Computed values

copper(I) dicyanamide (Pnma), -2% isotropic strain within the (001) plane
functional: hybrid DFT (HSE06)
remark: doubtful: it relaxed to a cell whose proportions differ from the given one's by over 8%
cell volume per atom: 17 Å³ per atom

WTiO4 (I41md), +0.8% biaxial strain in the (001) plane
functional: DFT (PBEsol)
cell volume per atom: 11 Å³ per atom

IrHgF6 (R-3)
functional: hybrid DFT (HSE06)
cell volume per atom: 15 Å³ per atom

14H-SiC (P3m1)
functional: DFT (r2SCAN)
cell volume per atom: 10 Å³ per atom
measured: volume 10.35 Å³/atom (diffraction)